r2SCAN meta-GGA predicts that LaScRh2Te2 (space group P-4m2) has a direction-averaged hole mass mh (harmonic mean) of 0.203 mₑ.
DFT (PBEsol) gives Sc₂GeO₄ (space group Fd-3m) a frequency of the lowest Γ-point optical mode (negative values denote imaginary frequencies) of 138.4 cm^-1.
MS-B86bl predicts that HfTaW₂Ge₂ (space group P4mm) (in the unit cell of HfTaV₂Ge₂) has a DOS within ~0.2 eV of EF of 0.489 states/eV per atom.
DFT (PBEsol) predicts that ordered Ta₀.₆₂₅Nb₀.₃₇₅ (space group P4/mmm) (+1.5% (001) biaxial strain) (remark: doubtful) has a strain-induced change in total energy of 5.962 meV per atom.
DFT (PBEsol) gives Ag4SiGeS6 (space group Cm) (at 8 GPa) a calculated band gap of 0.79 eV.
SevenNet-0 (machine-learned potential) predicts that Zr₄Ni (space group I4/mmm) (remark: without LO-TO splitting) has a maximum zone-center phonon frequency (no LO-TO splitting) of 163 cm^-1.
PET-OMat-S (machine-learned potential) gives LaNiCoSn₂ (space group P4/nmm) a volume per atom of 20.5 Å³ per atom.
MVS gives GdPdGa (space group P-62m) a magnetization M of 2.46 μB/atom.
When MgTe (zincblende, F-43m) is measured, the band gap is 3.4 eV (direct, low temperature). HSE06 hybrid DFT gives B8 MgTe a calculated direct band gap of 2.746 eV and a direction-averaged hole mass mh (harmonic mean) of 0.310 mₑ.
As measured, MgCu2SnS4 (I-42m) has a band gap of 1.6 eV. HSE06 hybrid DFT predicts that stannite-type MgCu₂SnS₄ has a calculated direct band gap of 1.525 eV.
mBEEF gives V₅MnSi₂ (space group P-4m2) (+1.5% [001] uniaxial strain, lateral dimensions fixed) a DOS within ~0.2 eV of EF of 0.637 states/eV per atom.
rev-vdW-DF2 gives Ti₂NbMoS₈ (space group Pmm2) a DOS within ~0.4 eV of EF of 0.499 states/eV per atom.
r2SCAN+rVV10 gives 2H-MoS2 (space group P63/mmc) (at 2 GPa) a relative enthalpy (1T phase taken as zero) of -290.2 meV per atom.
DFT (PBEsol) predicts that Au₆Mn₅ (space group Immm) (8 GPa) has a magnetization M of 0.36 μB/atom.
r2SCAN+rVV10 gives MgSn₃O₄ (space group I4mm) a direction-averaged hole mass mh (harmonic mean) of 0.918 mₑ.
DFT (PBEsol) gives ZrTa₇C₄ (space group Pm) a volume per atom of 13.9 Å³ per atom.
Measurements on ZnSe (F-43m) find a volume of 22.76 Å³/atom (diffraction). rev-vdW-DF2 predicts that ZnSe (space group P-3m1) has a volume per atom of 23.5 Å³ per atom.
vdW-DF3-opt1 gives SnPtS₃Te (space group P3m1) (under uniaxial strain of +0.8% in the [11-20] direction) a DOS within ~0.2 eV of EF of 0.256 states/eV per atom.
When GeS2 (I-42d) is measured, a = 5.48, c = 9.14 Å (II). When GeS2 (phase not stated) is measured, the density is 2.942 g/cm³. HSE06 hybrid DFT gives GeS₂ (space group I-42d) a cell length a of 5.732 Å, a c lattice constant of 9.013 Å, a calculated density of 3.068 g/cm³, a mean NN distance of 2.226 Å, a shortest Ge–neighbor distance in the first coordination shell of 2.226 Å and a distance from germanium to the furthest atom in its first coordination sphere of 2.226 Å.
DFT (PBEsol) predicts that LuVPO (space group Pmma) (+2% biaxial (100) strain at constant perpendicular cell length) has a magnetization M of 0.00 μB/atom.
DFT (PBEsol) gives Mg₂GeS₄ (space group Fd-3m) a G_VRH of 36.72 GPa, an E_VRH of 94.89 GPa, a C11 of 112.4 GPa, a C12 of 57.81 GPa and a C44 of 44.77 GPa.
DFT (PBEsol) gives Mg₄Pd₂GaAl (space group P-6m2) (remark: doubtful: the k-mesh, or the interpolation on it, may be too coarse) a DOS within ~0.4 eV of EF of 0.291 states/eV per atom.
r2SCAN meta-GGA predicts that Sr₃MoO₆ (space group P2₁/c) (+2% (100) biaxial strain) has a calculated band gap of 2.63 eV.
DFT-LDA predicts that CH₃GeNO (space group Pnma) (6 GPa) has a calculated band gap of 4.66 eV.